MS2 gives an atomically thin sheet of ordered MoSe1.5S0.5 (remark: doubtful) an electron affinity (EA) of 4.31 eV.

PBE gives tetragonal Cs2CuO2 [I4/mmm] a DOS within ~0.2 eV of EF of 0.723 states/eV per atom, a spin polarisation of the electronic states near the Fermi level of -99.25 % and a highest spin moment of any atom of 0.357 Bohr magnetons.

LDA gives SbGaSe2Te [R3m] an enthalpy of formation of -0.24 eV per atom.

r²SCAN predicts that trigonal GaAlAsSb [P3m1] has an atomic volume of 26.1 Å³ per atom.

PBE gives trigonal YIn2N3 [P-3m1] (remark: doubtful) an average high-frequency dielectric constant of 10.10 and a mean long-wavelength refractive index of 3.178.

revPBE predicts that orthorhombic TiV2NbO8 [Cmmm] has a DOS within ~0.4 eV of EF of 0.427 states/eV per atom, a spin polarisation of the electronic states near the Fermi level of 91.69 % and a highest spin moment of any atom of 1.304 Bohr magnetons.

LDA predicts that rhombohedral ordered Si0.1Ge0.9 [R3m] (remark: doubtful: the gap is so narrow that the bands may be inverted) has an orientationally averaged effective hole mass (harmonic average) of 0.041 m0.

PBE+D3(BJ) gives rhombohedral PbCdI4 [R-3m] an enthalpy of formation of -0.89 eV per atom.

PET-OMat-S (machine-learned potential) predicts that orthorhombic RhCo [Cmmm] has an enthalpy of formation of 0.23 eV per atom.

RPBE gives C14 Laves phase TiFe2 [P63/mmc] (-2.4% biaxial strain in the (0001) plane) (remark: doubtful) a DOS within ~0.4 eV of EF of 1.100 states/eV per atom, a spin polarisation of the electronic states near the Fermi level of -8.94 %, a highest spin moment of any atom of 1.767 Bohr magnetons, a strain energy of 14.96 meV/atom and a mean in-plane stress σ∥ (positive = tensile) of -7.357 GPa. Experimentally, TiFe2 (P63/mmc) has an ordered moment of 1.4 μB (for Fe, the largest, on the 6h site, at 4 K).

r²SCAN gives cubic Ge3C5 [P-43m] an elastic stiffness coefficient c44 of 229.0 GPa, a νH of 0.163, an empirical Vickers hardness estimate of 29.23 GPa, a speed of sound (longitudinal, polycrystalline) of 9.205 km/s, a polycrystalline transverse sound velocity of 5.843 km/s and a ΘD (elastic) of 882.9 K.

rev-vdW-DF2 predicts that 2H-molybdenum ditelluride has an atomic volume of 25.6 Å³ per atom. Experimentally, it has a volume of 24.96 Å³/atom (diffraction).